formula & space group & system & theory & remark & result & experimental value \\
\hline
hexagonal HgO & - & - & PBEsol+D3 & - & calculated lowest direct band-gap energy E$_{dir}$ 1.581 eV & - \\
pyrite-type SnO2 & Pa-3 & +3.38% shear strain between [110] and [001] & rigid-ion Morse (force field) & - & strain-induced change in total energy 4.824 meV per atom; stress in shear 4.089 GPa & - \\
Ba$_{2}$ZnO$_{3}$ & P-3m1 & - & DFT-LDA & - & formation energy from the elements -2.36 eV per atom & - \\
Sr$_{2}$Co$_{2}$CuO$_{5}$ & Amm2 & in the Ca$_{2}$Co$_{2}$CuO$_{5}$ lattice & DFT (PBEsol) & - & net magnetization 0.33 μB/atom & - \\
In$_{3}$B$_{2}$SbAs$_{4}$ & Imm2 & - & HSE06 hybrid DFT & - & average DOS within approximately ±0.2 eV of the Fermi level 0.065 states/eV per atom & - \\
In3S4 & Fd-3m & -1% biaxial strain in the (001) plane & DFT (PBEsol) & - & average DOS within approximately ±0.4 eV of the Fermi level 0.326 states/eV per atom; average in-plane stress (σ$_{xx}$ + σ$_{yy}$)/2 (tensile > 0) -0.479 GPa & - \\
Hg$_{2}$Ge$_{2}$Sb$_{3}$P & C2 & - & r2SCAN meta-GGA & - & theoretical density 6.752 g/cc; mean nearest-neighbour distance 2.526 angstrom; a-axis length 13.37 angstrom; b-axis length 6.245 angstrom; c lattice constant 6.186 angstrom; lattice angle β of the conventional cell 116.1 ° & - \\
Ba$_{3}$SnO$_{4}$ & Pmm2 & - & HSE06 hybrid DFT & - & calculated band-gap energy 1.73 eV & - \\
Cd3Zn2S5 & I-4m2 & - & HSE06 hybrid DFT & - & calculated band-gap energy 2.45 eV & - \\
La2Pd4Pt2Ga & C2/m & - & r2SCAN+rVV10 & - & average DOS within approximately ±0.2 eV of the Fermi level 0.371 states/eV per atom & - \\
IrHgS$_{4}$ & P2/m & - & M11-L & - & average DOS within approximately ±0.2 eV of the Fermi level 0.558 states/eV per atom & - \\
Ga$_{2}$AlAs$_{3}$ & Cmc2$_{1}$ & Cmc21-ordered, unlike-pair fraction 56% & HSE06 hybrid DFT & - & calculated lowest direct band-gap energy E$_{dir}$ 1.697 eV; ΔE relative to the Cmc21 ordered structure (33% unlike pairs) 1.039 meV per atom & - \\
MnHg$_{3}$Se$_{4}$ & P-43m & FM state & DFT (PBEsol) & - & a-axis length 6.043 angstrom; theoretical density 7.318 g/cc; mean nearest-neighbour distance 2.555 angstrom & - \\
C$_{2}$H$_{3}$N & P2$_{1}$/c & under 3 GPa & rVV10 & without LO-TO splitting & highest Γ-point phonon frequency 3065 cm^-1 & C2H3N (P21/c) at ambient pressure: highest zone-centre phonon 3000 cm⁻¹ (81 K, infrared transmission) \\
Cs2LaRuO6 & Fm-3m, #225 & - & DFT (PBEsol) & - & formation energy from the elements -1.81 eV per atom & - \\
FePt4Zn & P4/mmm & -4.5% biaxial strain in the (001) plane & AM05 & - & net magnetization 0.57 μB/atom & - \\
ilmenite NiTiO$_{3}$ & - & under 4 GPa & PBEsol+DMFT & - & maximum dynamically screened moment of a d shell in the paramagnetic state 1.837 μ_B; maximum instantaneous local moment of a d shell 1.886 μ_B & - \\
InTlF$_{6}$ & R-3 & - & DFT (PBEsol) & - & V/N 15.6 A^3/atom & - \\
TiTe & P-6m2 & - & DFT-LDA & - & calculated band-gap energy 0.00 eV & - \\
MgGaSiN$_{3}$ & Cc & - & DFT (PBEsol) & - & strong-absorption edge at α = 10 × 10⁴ cm⁻¹ 4.844 eV; R at 589 nm 15.45 %; refractive index at a wavelength of 589 nm 2.295; extinction coefficient κ (λ = 589 nm) 0.000; refractive index at a wavelength of 193 nm 2.785; extinction coefficient κ (λ = 193 nm) 1.270 & - \\
Ti4C3 & R-3m & - & SevenNet-l3i5 (machine-learned potential) & - & stiffness matrix element C44 68.38 GPa; VRH Poisson's ratio 0.262; speed of sound (longitudinal, polycrystalline) 8.316 km/s; transverse acoustic velocity v$_{T}$ in polycrystalline form 4.721 km/s; Debye characteristic temperature from elastic data 689.7 K & - \\
LaAuSeSO8 & P3m1 & - & TM & - & m$_{e}$* 0.58 mₑ & - \\
YBa2Ag3O6 & P4/mmm & - & MACE-MPA-0 (machine-learned potential) & - & formation energy from the elements -1.70 eV per atom & - \\
Ba2MnS3 & Pnma & on the lattice of Ba2ZnS3 & r2SCAN meta-GGA & - & m$_{e}$* 1.26 mₑ & - \\
La$_{2}$CuSi$_{2}$ & C2/m & - & vdW-DF-cx & - & average DOS within approximately ±0.2 eV of the Fermi level 0.610 states/eV per atom & - \\
WCo$_{2}$Al$_{3}$ & P4/mmm & - & DFT (PBEsol) & - & formation energy from the elements -0.37 eV per atom & - \\
Na$_{3}$ScCl$_{6}$ & R-3 & - & PET-OMAD-S+D3(BJ) (machine-learned potential) & - & formation energy from the elements -2.06 eV per atom & - \\
Te$_{2}$As$_{2}$Se & R-3m & - & RPA@r2SCAN & - & formation energy from the elements -0.04 eV per atom & - \\
Al$_{2}$TaC$_{2}$ & C2/c & - & r2SCAN+D3(BJ)-ATM & - & formation energy from the elements -0.04 eV per atom & - \\
ordered BaSe$_{0.8}$Te$_{0.2}$ & I4/m & - & DFT-LDA & doubtful & m$_{e}$* 0.34 mₑ & - \\
Hg$_{2}$Zn$_{5}$S$_{7}$ & R3m & - & PET-OMAD-S (machine-learned potential) & - & isotropic shear modulus μ (Hill approximation) 26.28 GPa; aggregate Young's modulus Y (VRH) 69.93 GPa; stiffness matrix element C11 100.6 GPa; stiffness matrix element C12 51.54 GPa; stiffness matrix element C13 45.77 GPa; stiffness matrix element C33 136.0 GPa & - \\
Gd$_{2}$CN$_{2}$O$_{2}$ & P-3m1 & biaxial ε$_{∥}$ = +0.8%, (0001) plane & HSE06 hybrid DFT & - & net magnetization 2.00 μB/atom & - \\